We ran r2SCAN+rVV10 on CsBe2Cl5 in P31m (remark: without LO-TO splitting) and found that its highest phonon wavenumber at q = 0 (without LO–TO splitting) is 701 cm⁻¹.
When RaIF in P4/nmm, tetragonal is calculated with r2SCAN+rVV10 (remark: without LO-TO splitting), the highest phonon wavenumber at q = 0 (without LO–TO splitting) is 239 cm⁻¹.
When VScSr2O6 in C2/m, monoclinic is calculated with GGA-PBEsol (remark: without LO-TO splitting), the highest phonon wavenumber at q = 0 (without LO–TO splitting) is 801 cm⁻¹.
In the lab, KAsF6 (R-3) shows a highest zone-centre phonon of 703 cm⁻¹ (powder, infrared absorption). We ran r2SCAN meta-GGA on KAsF6 in R-3, rhombohedral (remark: without LO-TO splitting) and found that its highest phonon wavenumber at q = 0 (without LO–TO splitting) is 678 cm⁻¹.
When K2HfO3 in P63/mcm is calculated with r2SCAN+rVV10 (remark: without LO-TO splitting), the highest phonon wavenumber at q = 0 (without LO–TO splitting) is 645 cm⁻¹.
We ran r2SCAN meta-GGA on Zr2Nd2O7 in Fd-3m, cubic (remark: without LO-TO splitting) and found that its highest phonon wavenumber at q = 0 (without LO–TO splitting) is 752 cm⁻¹.
We ran r2SCAN+rVV10 on NiSi5P4 in I-4, tetragonal (remark: without LO-TO splitting) and found that its highest phonon wavenumber at q = 0 (without LO–TO splitting) is 515 cm⁻¹.
As measured, ZrSe3 (P21/m) has a highest zone-centre phonon of 302 cm⁻¹ (monoclinic quasi-1D ZrSe3, 300 K, Raman scattering). When ZrSe3 in P21/m, monoclinic is calculated with r2SCAN+rVV10 (remark: without LO-TO splitting), the highest phonon wavenumber at q = 0 (without LO–TO splitting) is 302 cm⁻¹.
We ran r2SCAN meta-GGA on CaAs2O6 in P-31m, trigonal (remark: without LO-TO splitting) and found that its highest phonon wavenumber at q = 0 (without LO–TO splitting) is 758 cm⁻¹.
We ran r2SCAN meta-GGA on BeN3Br in P21/c, monoclinic (remark: without LO-TO splitting) and found that its highest phonon wavenumber at q = 0 (without LO–TO splitting) is 2416 cm⁻¹.
When CdBa2As2 in Cmc21, orthorhombic is calculated with r2SCAN+rVV10 (remark: without LO-TO splitting), the highest phonon wavenumber at q = 0 (without LO–TO splitting) is 165 cm⁻¹.
When PdAs2 in C2/c, monoclinic is calculated with r2SCAN+rVV10 (remark: without LO-TO splitting), the highest phonon wavenumber at q = 0 (without LO–TO splitting) is 270 cm⁻¹.